[r²SCAN] RuCoAl (space group Cmcm): volume = 12.9 Å³ per atom
[PET-OMAD-S (machine-learned potential)] Sr3Zn3BiAs2H3 (space group R3): volume = 19.3 Å³ per atom
[r²SCAN] Ga3Al3N5As (space group P3m1): volume = 12.5 Å³ per atom
[PBEsol+D3(BJ)] Mg2Sn2P3As (space group C2), +1.5% biaxial strain in the (001) plane: volume = 25.1 Å³ per atom
[GGA-PBEsol] Ti2AlN (space group R3m): volume = 12.9 Å³ per atom
[GGA-PBEsol] CdHgC4N4SeS3 (space group P1) (remark: doubtful: two programs disagree under PBEsol): volume = 22.1 Å³ per atom
[vdW-DF3-opt2] Na2NiPd2Se4 (space group Fmmm): volume = 21.7 Å³ per atom
[OFR2] Ba6HfO8 (space group Fm-3m): volume = 20.2 Å³ per atom
[GGA-PBEsol] Ru7Pt (space group P-6m2): volume = 13.5 Å³ per atom
[MACE-MPA-0 (machine-learned potential)] Nb4N5 (space group I4/m), -0.75% uniaxial strain along [100]: volume = 11.4 Å³ per atom [observed: unstrained Nb4N5 (I4/m): volume 11.28 Å³/atom (diffraction)]
[TM] BaMgAl (space group I4/mmm), uniaxial strain ∥ [110]: -1%: volume = 30.7 Å³ per atom
[r²SCAN] TaRh2Al (space group P4/mmm): volume = 14.4 Å³ per atom
[PET-OMAD-S (machine-learned potential)] Cu2ZnSnSe4 (space group I-42m), -2% biaxial strain in the (110) plane: volume = 22.1 Å³ per atom [observed: unstrained Cu2ZnSnSe4 (I-42m): volume 22.93 Å³/atom (diffraction)]
[r²SCAN+D3(BJ)] SnPt2S2Se4 (space group Cm): volume = 22.2 Å³ per atom
[GGA-PBEsol] Ag2HgSiSSe3 (space group Cm): volume = 24.1 Å³ per atom
[HSE] Ag3AsO4 (space group P-43n): volume = 14.8 Å³ per atom [observed: volume 14.31 Å³/atom (diffraction)]
[r²SCAN+rVV10] Co4AlIn2Ge (space group Pmmm), +3% biaxial strain in the (001) plane: volume = 13.8 Å³ per atom
[rVV10] Pt3TeS5 (space group Cm), uniaxial strain ∥ [010]: +1.5%: volume = 20.7 Å³ per atom
[r²SCAN+rVV10+SOC] NaCd2AlS4 (space group I-42m): volume = 23.6 Å³ per atom
[r²SCAN-L] Au2SnCuIn2 (space group P-4m2): volume = 22.7 Å³ per atom
[GGA-PBEsol] phenacite-type trigermanium tetranitride, (10-10)-plane biaxial strain: -1%: volume = 12.2 Å³ per atom
[GGA-PBEsol] Ba2Cu3AgO4 (space group C2/m), uniaxial strain ∥ [010]: +1%: volume = 16.6 Å³ per atom
[r²SCAN-L] ordered BaSr0.5Ca0.5Sb (space group P-4m2): volume = 38.6 Å³ per atom
[GGA-PBEsol] ordered PbSe0.6Te0.4 (space group Immm), external pressure of 2 GPa: volume = 29.3 Å³ per atom
[r²SCAN] MnP-type nickel monosilicide, uniaxial strain ∥ [100]: -1%: volume = 11.9 Å³ per atom [observed: unstrained NiSi (Pnma): volume 12.09 Å³/atom (diffraction)]
[r²SCAN] ordered Ga0.25Al0.75N (space group C2/m): volume = 8.5 Å³ per atom
[LDA] LaZnSi (space group P-6m2), (0001)-plane biaxial strain: +3%: volume = 22.1 Å³ per atom
[r²SCAN] NaCu2PSe2S2 (space group Fmm2): volume = 20.4 Å³ per atom
[r²SCAN] In2AlNSb2 (space group I-4m2): volume = 25.7 Å³ per atom
[r²SCAN] VTaCN (space group P31m): volume = 10.7 Å³ per atom
[r²SCAN] InGa3Sb2As2 (space group P3m1): volume = 27.2 Å³ per atom
[optB88-vdW] Mg2La3Ag (space group P4/mmm): volume = 29.6 Å³ per atom